First-principles data

We ran DD-r²SCANH on Cu2CdSiSTe2Se (space group No. 8) (+3.6% shear strain between [100] and [010]) and found that its calculated smallest direct gap is 1.296 eV.
We ran DFT (PBEsol) on K2YBiS4 (space group P2/m) (+2.25% uniaxial strain along [100]) and found that its calculated smallest direct gap is 2.284 eV.
We ran GW (G0W0@r²SCAN) on KLiMgSe2 (space group No. 119) and found that its calculated smallest direct gap is 4.509 eV.
We ran HSE06 hybrid DFT on BiGaS3 (space group No. 11) and found that its calculated smallest direct gap is 2.490 eV and its hole mass (harmonic mean over directions) is 1.497 m_e.
When ScO2 (space group C2/m) (+1.5% uniaxial strain along [100]) is calculated with mBJ, the calculated smallest direct gap is 4.920 eV.
When Ba2CaWO6 (barium calcium tungstate) (space group No. 12) (+2% uniaxial strain along [001]) is calculated with DFT (PBEsol), the calculated smallest direct gap is 2.942 eV. As measured, unstrained Ba2CaWO6 (I4/m) has an optical gap of 3.6 eV (at room temperature, from the onset of optical absorption).
When Cd2ZnTe3 (space group No. 156) (+0.5% biaxial strain in the (0001) plane) is calculated with SCAN, the calculated smallest direct gap is 0.939 eV.
We ran LMBJ on SrHOI (space group No. 186) (at 1.5 GPa) and found that its calculated smallest direct gap is 5.635 eV.
We ran DD-r²SCANH on MgCdZnS3 (space group No. 1) and found that its calculated smallest direct gap is 4.011 eV.
We ran HSE06 hybrid DFT on Ga2Al5As2Sb5 (space group No. 160) (+2.4% uniaxial strain along [0001], other dimensions held) and found that its calculated smallest direct gap is 0.886 eV, its energy relative to the unstrained cell is 5.814 meV/atom and its uniaxial stress, positive in tension is 2.792 GPa.
We ran N12-SX on TeSeO6 (space group No. 148) (+2.4% uniaxial strain along [0001], other dimensions held) and found that its calculated smallest direct gap is 2.398 eV.
We ran DFT (PBEsol) on Ca4AsSbO (space group I4mm) and found that its calculated smallest direct gap is 1.230 eV.
When Mg2PH (space group No. 166) is calculated with TASK, the calculated smallest direct gap is 1.762 eV.
When ordered NaIn0.5Ga0.5S2 (space group No. 82) is calculated with HSE06 hybrid DFT, the calculated smallest direct gap is 3.366 eV.
When CaTiIrIn (space group No. 216) is calculated with DFT (PBEsol), the calculated smallest direct gap is 1.150 eV.
We ran HSE06 hybrid DFT on chalcopyrite CuBS2 (+2.25% biaxial strain in the (100) plane, other dimensions held) and found that its calculated smallest direct gap is 2.941 eV. Measurements on CuBS2 (I-42d) find an optical gap of 3.61 eV (at an unstated temperature, by diffuse reflectance, on a powder).